Calculated properties

crystal	symmetry	system	theory	remark	result	observed
ZrSiO4	I-4m2	-	PBEsol	-	mean electronic relative permittivity 4.152	ZrSiO4 (phase not stated): electronic permittivity = 3.8 (from refractive index squared)
tellurium (Te)	No. 152	-	LDA	-	bulk modulus 40 GPa	bulk modulus = 23 GPa (measurement temperature between 1 and 300 K)
ordered Ge1.5Si1.5N4	No. 5	ε_[001] = +1.2%, uniaxial	LDA	-	energy relative to the unstrained cell 0.949 meV/atom; uniaxial stress, positive in tension 2.464 GPa	-
MnFeB2	No. 11	-	MACE-MPA-0 (machine-learned potential)	-	lowest optical phonon at the zone centre (negative if imaginary) 189.6 cm⁻¹	-
Cs2AgInCl6	Fm-3m	on the lattice of Cs2AgInBr6	PBE	without LO-TO splitting	highest zone-center phonon 217 cm⁻¹	-
silver monochloride (AgCl)	No. 194	-	r2SCAN	-	volume 25.3 Å³ per atom	AgCl (Fm-3m): volume = 21.33 Å³/atom (diffraction)
AgCuAs2S2	No. 31	-3% biaxial strain parallel to (010)	TPSS	-	calculated band gap 0.00 eV	-
TiMo2VTe8	No. 6	-2.4% biaxial strain parallel to (001)	PBE+D3(BJ)	-	lattice constant a 6.279 Å; lattice constant b 3.358 Å; lattice constant c 13.29 Å; density 7.789 g/cm³; mean distance to the nearest neighbour 2.706 Å; shortest distance from Te to its first shell of neighbours 2.652 Å	-
YAuOSe	No. 160	-	PBEsol	-	volume 18.5 Å³ per atom	-
1T-hafnium(IV) selenide	-	-	r2SCAN	doubtful: it includes the strain energy of another functional's geometry	formation energy -1.55 eV per atom	-
HfSiC2	P3m1	-	HSE06	-	calculated band gap 1.30 eV	-
BiBr3	-	sheet	PBEsol	-	electron affinity 4.20 eV	-
SrCaHf2O6	No. 225	-	MACE-MPA-0 (machine-learned potential)	-	shear modulus (Hill average) 94.28 GPa; Young's modulus (Hill average) 238.1 GPa; elastic constant C11 341.5 GPa; elastic constant C12 80.24 GPa; elastic constant C44 75.62 GPa; Poisson's ratio (Hill average) 0.263	-
rock-salt GaP	Fm-3m	-	MACE-MPA-0 (machine-learned potential)	-	volume 16.8 Å³ per atom	GaP (F-43m): volume = 20.24 Å³/atom (diffraction)
Ta4NbVC2N4	P3m1	-	PBEsol	-	calculated band gap 0.00 eV	-
orthorhombic manganese monophosphide	-	ε_[010] = +3%, uniaxial	PBE	doubtful	energy relative to the unstrained cell 5.361 meV/atom	-
Al	Fm-3m	-1% biaxial strain in the (001) plane	MACE-MPA-0 (machine-learned potential)	-	energy relative to the unstrained cell 1.114 meV/atom; mean in-plane stress, positive in tension -1.097 GPa	-
wurtzite BeO	P63mc	+0.5% biaxial strain in the (0001) plane	PBEsol	-	static dielectric constant 7.2	unstrained BeO (wurtzite, P63mc): static permittivity = 6.5 (293 K, at 1 MHz)
Eu2PdGa10	No. 139	-	PBE+U	-	formation energy -0.44 eV per atom	-
Al2NAs	No. 160	-	PBE	-	density of states within about 0.2 eV of the Fermi level 0.163 states/eV per atom; mean Fermi velocity 4.499 10⁵ m/s	-
Co2NiSi6	Cmcm	-	MACE-MPA-0 (machine-learned potential)	-	volume 13.1 Å³ per atom	-
rutile TiO2	P42/mnm	+1.5% shear strain between [001] and [100]	PBEsol	doubtful	lowest optical phonon at the zone centre (negative if imaginary) 68.76 cm⁻¹	-
HfPtSi	No. 216	-	PBEsol	-	electron effective mass 1.04 electron masses	-
Ti6AlSiC4	No. 187	-1.5% biaxial strain parallel to (0001)	PBEsol	-	volume 11.8 Å³ per atom	-